First-principles data

WB₂ (space group R3̄m, rhombohedral), neutral interstitial O atom, B-rich case, periodic cell with 36 atoms / rMS-RPBEl (remark: doubtful: it includes the strain energy of another functional's geometry) / E_form 1.96 eV
Fe₂YbGe₂ (100) (space group I4/mmm, tetragonal), slab thickness = 5.8 Å / GGA-PBEsol / avg. NN distance r_NN 2.430 angstrom / film thickness (nucleus to nucleus) 4.203 angstrom / shortest interatomic distance 2.254 angstrom
Cd2ZnSSe2 (space group Cmc21), (110) surface, 6.2 Å film / HSE / calculated direct gap E_g,dir 2.582 eV
Zr4Ti3N7 (space group P-1), neutral Zr vacancy (site 1 of 2), 28-atom cell, from the pure elements / GGA-PBEsol / E_form 3.43 eV
Sr2Ti2As2OF2 (space group I4/mmm) / PET-OMat-S (machine-learned potential) / volume per atom 18.1 A^3/atom
Ru₂Ba₃O₇ (space group I4/mmm, tetragonal), Cl replacing O (site 2 of 3), x_Cl = 3.57% / HSE / density of states within about 0.4 eV of the Fermi energy 0.020 states/eV per atom / total magnetic moment per cell 15 μB / max. atomic spin moment m_s 1.268 μB
CuPt₅ (space group P4/mmm, tetragonal), neutral missing Cu atom, Pt-rich case, periodic cell with 24 atoms / GGA-PBEsol / E_form 1.38 eV
Sc2PdCu2 (space group P4/mbm), Nb substituting for Sc, 1 in 12 / r²SCAN / density of states within about 0.4 eV of the Fermi energy 0.731 states/eV per atom
Ga₃RhIr₂Zr₃ (space group P6̄2m, hexagonal) / rev-vdW-DF2 / density of states within about 0.2 eV of the Fermi energy 0.513 states/eV per atom
Cd5Se4Te (space group I-4), (100) surface, 14.6 Å film / HSE / E_surf 0.59 J/m²
ScHf2Rh4Zn (space group R-3m), Hg substituting for Zn, 1 in 4 / r2SCAN+D3(BJ)-ATM / density of states within about 0.4 eV of the Fermi energy 0.522 states/eV per atom
ZnYMgCa (110) (space group P4mm, tetragonal), slab thickness = 7.6 Å / PET-OMAD-S (machine-learned potential) / E_surf 0.76 J/m²
SnZnPdIr (100) (space group I4̄m2, tetragonal), slab thickness = 12.4 Å / r²SCAN / density of states within about 0.2 eV of the Fermi energy 0.364 states/eV per atom
InBP₂ (space group R3m, rhombohedral), Ge replacing In (site 2 of 2), substituted fraction x = 1/8 / HSE / density of states within about 0.4 eV of the Fermi energy 0.102 states/eV per atom
In₅AlZr₁₂N₆ (space group P6̄2m, hexagonal) / SCAN+rVV10 / calculated band-gap energy 0.00 eV
InNi₂CoSb (space group P6̄m2, hexagonal) / r2SCAN+rVV10 / volume per atom 15.1 A^3/atom
LaAuSTe (space group R-3m), sheet, 1 layer / HSE06+D3(BJ) (remark: doubtful: it includes the strain energy of another functional's geometry) / formation energy -1.28 eV atom⁻¹
GaZn₂PN₄ (space group Pmn2₁, orthorhombic) / PET-OMAD-S+D3(BJ) (machine-learned potential) / bulk modulus B 195 GPa
ScTe (space group P4/nmm, tetragonal) / PET-OMAD-S (machine-learned potential) / volume per atom 24.0 A^3/atom [experiment: ScTe (P63/mmc): volume = 24.71 Å³/atom (293 K, diffraction)]
TiRu2Si (space group Fm-3m), (110) surface, 14.7 Å film / HISS (remark: doubtful: it includes the strain energy of another functional's geometry) / E_surf 3.20 J/m²
Fe₁₀Si (space group C2/m, monoclinic) / GGA-PBEsol (remark: without LO-TO splitting) / ω_max(Γ) 356 cm-1
Sn₃Ge₅C₂ (space group Imm2, orthorhombic) / rev-vdW-DF2 / volume per atom 22.2 A^3/atom
In3Ga5P8 (space group Cm), neutral In-on-Ga antisite (site 5 of 5), 48-atom cell / r²SCAN / average outward breathing displacement of the defect's nearest neighbours 0.142 angstrom / largest displacement magnitude among host-lattice atoms 0.160 angstrom
NiPdCo₄ (112̄0) (space group P6̄m2, hexagonal), slab thickness = 6.3 Å / HSE / magnetic moment per atom 1.54 μB/atom
BiZn₂SbO₆ (space group R3̄, rhombohedral), N replacing O, substituted fraction x = 1/18 / DFT-LDA (remark: doubtful) / total magnetic moment per cell 0.362 μB / max. atomic spin moment m_s 0.102 μB
Pt₃Ti₂Hf₃ (space group P6₃/mcm, hexagonal), neutral missing Ti atom, 32-site supercell / r²SCAN / density of states within about 0.4 eV of the Fermi energy 0.816 states/eV per atom
Sr₂SbBr (112̄0) (space group R3̄m, rhombohedral), slab thickness = 11.9 Å / LAK (remark: doubtful: it includes the strain energy of another functional's geometry) / E_surf 0.58 J/m²
Pd / HSE / density of states within about 0.2 eV of the Fermi energy 1.497 states/eV per atom / ⟨v_F⟩ 3.741 10⁵ m/s
Ni₄TiP₂ (001) (space group P4₂/mnm, tetragonal), slab thickness = 3.5 Å / r²SCAN / work function φ 4.77 eV
Al₃Cu₂CoZrHf₂ (110) (space group Amm2, orthorhombic), slab thickness = 3.7 Å / PBEsol+DMFT / maximum long-time d-shell magnetic moment in the paramagnetic phase 0.072 μB / largest instantaneous d-shell magnetic moment 1.418 μB
In₂Bi₂Sb₂Te₉ (space group Cm, monoclinic), two-dimensional crystal, number of layers: 1 / r2SCAN+D3(BJ) (remark: doubtful) / ionization potential (IP) 5.22 eV
MoNbTaP₃ (space group Amm2, orthorhombic) / r²SCAN / formation energy -0.94 eV atom⁻¹